Ni$_2$ReTi$_3$ (No. 123), +3% uniaxial strain along [100] | r²SCAN+rVV10 | mean atomic volume: 14 Å3/atom
Sn$_2$CaSrTeS$_3$ (No. 6) | r2SCAN | mean atomic volume: 29 Å3/atom
Ni$_2$LuSi$_2$ (No. 139), +2% uniaxial strain along [100] | HSE06 | mean atomic volume: 14 Å3/atom
chalcopyrite ZnGeAs$_2$ | LC-ωPBE | mean atomic volume: 21 Å3/atom [observed: volume 22.40 Å³/atom (diffraction)]
wurtzite MgTe, +1.5% biaxial strain in the (0001) plane | PET-OMAD-S+D3(BJ) (machine-learned potential) | mean atomic volume: 33 Å3/atom [observed: unstrained MgTe (P63mc): volume 32.42 Å³/atom (diffraction)]
SrCaS2 (P4/mmm), +1.5% biaxial strain in the (001) plane | PET-MAD-S 1.6 (machine-learned potential) | mean atomic volume: 26 Å3/atom
HfTiN2 (Pmma) | r2SCAN | mean atomic volume: 11 Å3/atom
SnAg$_4$Cu (No. 12) | PBEsol | mean atomic volume: 17 Å3/atom
Ni$_3$CuMo$_2$Ti$_6$ (No. 107) | r²SCAN+rVV10 | mean atomic volume: 14 Å3/atom
TiV$_2$SiC$_4$ (No. 156), +1.5% uniaxial strain along [0001] | HSE06 | mean atomic volume: 11 Å3/atom
TaHf$_3$N$_4$ (No. 25), +2.25% uniaxial strain along [100] | PBEsol | mean atomic volume: 11 Å3/atom
CdAuZr$_2$ (No. 99) | PBEsol | mean atomic volume: 20 Å3/atom